First-principles data

* CuSr$_2$O$_2$Br (R$\bar{3}$m, No. 166): r²SCAN enthalpy of formation -2.32 eV per atom
* WP$_4$ (C2/m, No. 12): r²SCAN enthalpy of formation -0.23 eV per atom
* InCuMg$_2$Se$_4$ (I$\bar{4}$2m, No. 121): GGA-PBEsol (remark: doubtful) relative permittivity ε$_r$ (electronic contribution, averaged over directions) 7.861, mean κ$_{lat}$ (T = 300 K) 6.428 W/m-K, κ$_L$ (⊥ c, 300 K) 6.856 W/m-K, lattice thermal conductivity κ$_L$ along c at 300 K 5.571 W/m-K, Tr(κ$_L$)/3 at 300 K with zero isotopic mass variance 6.538 W/m-K, directionally averaged long-wavelength refractive index 2.804
* MnAlSi (Pnma): HSE calculated energy band gap 1.96 eV
* Ta5Mo3 (Pmm2): r2SCAN+SOC cell volume per atom 17.0 Å^3/atom
* BiAu$_3$Se$_4$ (C2/m, No. 12), on the lattice of Ag3BiSe4: HISS calculated energy band gap 0.00 eV
* CoSi (Pnma, No. 62), +1% uniaxial strain along [010]: HSE (remark: without LO-TO splitting) highest optical phonon frequency at Γ 460 cm^-1 [experiment: unstrained CoSi (B20 cubic, P213): highest zone-centre phonon = 423.4 cm⁻¹ (single crystal, 40 K, inelastic neutron scattering)]
* Be$_2$HgS$_2$Te (P3m1, No. 156): r²SCAN cell volume per atom 20.6 Å^3/atom